Simulation summary

| formula | symmetry | functional | atomic volume [Å³/atom] | experimental value |
|---|---|---|---|---|
| LaVSi | P4/nmm | r2SCAN | 21.8 | - |
| B2 ScAu | - | r2SCAN | 19.4 | volume 19.14 Å³/atom (diffraction) |